Simulation summary

Formula; Space group; Case; Theory; Remark; Mean atomic volume [Å^3/atom]; experimental value
SrAs; Immm; -; DFT-r2SCAN; -; 32.8; -
Fr2LuAgBr6; Fm-3m; +1.5% uniaxial strain along [110]; DFT-PBEsol; -; 33.8; -
Zn4SSe2Te; Pmm2; -; Stillinger-Weber (force field); -; 23.6; -
Au4Se4IBr3; P1; -; DFT-r2SCAN; -; 29.9; -
TiMoRuPt; Pmmm; -; PET-MAD-S 1.6 (machine-learned potential); -; 14.9; -
Cs2AuCuSe2; C2/m; -; DFT-r2SCAN; -; 38.4; -
Rb2AsOF5; I4mm; -; DFT-r2SCAN; -; 17.4; -
SrY2Ag2Au; I4mm; -; r2SCAN+SOC; -; 25.0; -
L21 MnCo2Si; -; -; DFT-HSE06; -; 11.0; volume 11.09 Å³/atom (diffraction)
CsRbS; R-3m; -; vdW-DF; -; 43.7; -
BaSrSn; F-43m; -; DFT-r2SCAN; -; 46.5; -
Cd4Bi; P-3m1; -; DFT-r2SCAN; -; 24.6; -
Nb2CrMn; Fm-3m; ε_[001] = -2%, uniaxial; DFT-r2SCAN; -; 14.3; -
ThCr2Si2-type SrCo2Si2; -; -; DFT-r2SCAN; -; 16.5; -
FeAu2Rh; I-4m2; at 4 GPa; DFT-r2SCAN; -; 15.0; -
HfSn2S5Se; P3m1; -; BEEF-vdW; doubtful: it relaxed to a cell whose proportions differ from the given one's by over 8%; 25.6; -
Mg4ZnO5; Immm; at 4 GPa; DFT-r2SCAN; -; 9.1; -
CdSiBi2; I-42d; ε_[100] = -1%, uniaxial; PET-OMat-S (machine-learned potential); -; 35.1; -
Hg2Cd3S4Se; R3m; +1% (0001) biaxial strain; Stillinger-Weber (force field); -; 25.9; -
Si3GeS4; Cm; -; r2SCAN+D3(BJ); -; 22.5; -
Ta2NbWRu2; Cmmm; at 20 GPa; DFT-PBEsol; -; 14.8; -
Ni6SnAs; P4/mmm; -; DFT-PBEsol; -; 11.7; -
TiAg3; P6_3/mmc; -1% (0001) biaxial strain; MACE-MPA-0 (machine-learned potential); -; 17.3; -
TiAs; P-6m2; -1% (0001) biaxial strain; DFT-r2SCAN; -; 17.3; -
TaHfCN; R3m; -; r2SCAN-L; -; 11.5; -
SrMgAl3; I-4m2; -; DFT-HSE06; -; 23.6; -
Ni3C; R-3c; -1.2% biaxial strain in the (0001) plane; MACE-MPA-0 (machine-learned potential); -; 9.7; -
Li2HfBr6; P-31m; -; DFT (LDA); -; 24.4; -
OsSn; P213; -; PET-MAD-S 1.6 (machine-learned potential); -; 17.2; -
AuCuHgGeS4; I-4; -; HISS+SOC; -; 21.0; -
LaAuPb; P6_3mc; -; optPBE-vdW; -; 28.0; -
MgPb2S2Se; I4/mmm; at 2 GPa; DFT-r2SCAN; -; 24.0; -